DFT results

ScPdAg2(112) surface in #139 / r²SCAN / E_vac − EF 4.25 eV
Ga2MoO6 in P42/mnm, interstitial Cu / the study of a defect in HSE06 (with r²SCAN's lattice and size correction) / ionisation energy of the defect's deepest level with respect to the nearer band edge (HSE06) 0.95 eV
La2HfO5 in #62 / HSE / formation enthalpy -3.61 eV atom⁻¹
MgZn3O4 in #221 / r²SCAN / shear modulus 88 GPa / modulus of elasticity 229 GPa
HoCoC(101) surface in #131 / r²SCAN / surface formation energy 1.90 J m-2
La4PtO8(131) surface in #65 / r²SCAN+U+rVV10 / surface formation energy 0.96 J m-2
Pb(HCO2)2 in #19 / r²SCAN+rVV10 / STH level depth 1.34 eV / self-trapped hole (STH) binding energy 0.411 eV
meisserite (Na5UO2(HSO4)(SO4)3·H2O) / HSE / calculated bandgap energy 3.95 eV
LuGaGe2 in #123 / r²SCAN / mean E_vac for a set of vacancies 0.30 eV
Ag2HgGeSe2S2 in C2, (110) surface / r²SCAN / surface formation energy 0.29 J m-2
CrNi14Ga in P4/mmm / r²SCAN / formation enthalpy -0.05 eV atom⁻¹
BaGa2As2 in #14 / r²SCAN+rVV10 / calculated density 5.56 g/cm³ / decomposition energy (negative if stable) -30 meV/atom / cohesive energy of the solid 3.70 eV atom⁻¹ [measured: BaGa2As2 (phase not stated): density 5.53 g/cm³ (200 K, calculated from X-ray cell)]
BeAl2SiN4 in Pmn21, no spin / r²SCAN+rVV10 / mean atomic volume 9.3 Å^3/atom
Tl2Ca3O6(100) surface in #55, on: cation / r²SCAN (remark: with the H2O split) / cation-site H2O adsorption energy -2.54 eV
Zr2TaC2 in #12 / r²SCAN / calculated density 8.73 g/cm³ / decomposition energy (negative if stable) 94 meV/atom / cohesive energy of the solid 7.68 eV atom⁻¹ / total density of states (TDOS) at EF 0.44 per eV per atom
InS in #58, point defect As(S) / the study of a defect (r²SCAN, against HSE06's band edges) / defect formation enthalpy at mid-gap EF under the growth conditions most favourable to the defect 1.08 eV
Y16Zn7CrS32 in P-43m, (100) surface / r²SCAN / ionisation energy 5.23 eV
MgHg2Te3 in #9, point defect Li(i) / a hydrogen-like model (on r²SCAN+rVV10's band mass) (remark: a hydrogen-like estimate) / donor ionisation energy (EC − ED) 0.01 eV / deepest defect transition level, from the nearer of the VBM and CBM 0.01 eV
Ca5Al2Si3O14(111) surface in #15 / r²SCAN / surface formation energy 1.11 J m-2
BaIBr in #62 / HSE / calculated bandgap energy 4.44 eV [measured: band gap 5.58 eV (measured exciton peak)]
orthorhombic KMgCl3 / r²SCAN+rVV10 / bulk modulus 37 GPa
Si15AsF64 in #215 / rev-vdW-DF2 / calculated density 2.19 g/cm³ / decomposition energy (negative if stable) 20 meV/atom
La5Pt4(201) surface in #12 / r²SCAN / surface formation energy 0.75 J m-2
monoclinic Ba2TiO4 / r²SCAN / self-trapped electron level depth 2.01 eV / self-trapping energy of the electron polaron 0.67 eV / electron self-trapping energy at a metal or metalloid site 0.67 eV
NiWO4 in P21/c, (11-1) surface / r²SCAN+U+rVV10 / ionisation energy 7.53 eV
Pb7Ni8SiI8O48 in #1 / HSE / calculated bandgap energy 1.98 eV
CaNiGe2O6 in #15 / r²SCAN+U / calculated smallest direct gap 3.31 eV / calculated electronic band gap Eg with SOC included 3.31 eV
NiIr3Ge4(111) surface in #6, treated as non-magnetic / r²SCAN / surface formation energy 1.68 J m-2
SrSb2F12(001) surface in #115 / HSE06, as a correction to r²SCAN+rVV10 / IP (HSE06) 12.17 eV / hybrid-functional (HSE06) electron affinity at the most stable facet 4.50 eV
Zr5Si2Sb2 in #64 / r²SCAN / formation enthalpy -0.93 eV atom⁻¹
Mg2TiIr3(0001) surface in #164 / r²SCAN / surface formation energy 2.16 J m-2
Mn15Ni16Zn in Fm-3m / r²SCAN / calculated density 7.66 g/cm³ / decomposition energy (negative if stable) 1 meV/atom / cohesive energy of the solid 4.18 eV atom⁻¹ / total density of states (TDOS) at EF 0.47 per eV per atom